With DFT-r2SCAN, we obtain for zircon-type scandium vanadate (I4₁/amd, tetragonal) a unit-cell parameter a of 6.780 Å and a lattice parameter c of 6.117 Å. As measured, ScVO4 (I41/amd) has a = 6.78, c = 6.135 Å (powder). With MACE-MPA-0 (machine-learned potential), we obtain for Mg2ScCu (P4mm) a bulk modulus K of 48 GPa. Calculations on Nb substituting for Ti (site 1 of 3) in Ti3TaAl8 (Amm2) (1 in 9) with DFT-PBEsol yield a substitution energy E_sub of 0.26 eV. Calculations on the neutral point defect Zn_Hg (next to 1 S and 3 Se) in HgZn₂S₂Se (P3m1, trigonal) (vs. pure elements, 36 atoms/cell) with DFT-r2SCAN yield a formation energy E_f of -1.62 eV. Calculations on Ga₇HgP₄As₄ (P1, triclinic) (dopants on mutually distant sites) with DFT-HSE06 yield a calculated max. energy gap near EF of 0.562 eV and a calculated occupied-unoccupied gap of 0.562 eV. With DFT-HSE06, we obtain for the (110) surface of MoRu2Si (P4/mmm) (4.0 Å film) a DOS near EF (about ±0.2 eV) of 0.841 states/eV per atom. Calculations on Cs₂PbCl₂Br₂ (I4/mmm, tetragonal) with DFT-r2SCAN yield a mh* (harmonic average over directions) of 0.407 m_e. Calculations on a (11-20) slab of KNCO (R3m, rhombohedral) (10.4 Å slab) with DFT-HSE06 yield a specific surface energy of 0.17 J/m2.